1. CrCu₃ intermetallic [Pm3̄m]: LAK (remark: not the ground state) energy of formation 0.16 eV per atom
2. Zr₄PbC₂Se [P6̄m2]: vdW-DF3-opt2 density of states within about 0.2 eV of the Fermi level 0.366 states/eV per atom
3. CdZn₄Se₃Te₂ [Cm], (001) biaxial strain, ε = +1.6%: r²SCAN volume 26.5 Å³ per atom
4. C₆H₁₆ClN [P31c], at 2 GPa: rVV10 volume 7.5 Å³ per atom [observed: C6H16ClN (P31c) at ambient pressure: volume = 8.60 Å³/atom (120 K, diffraction)]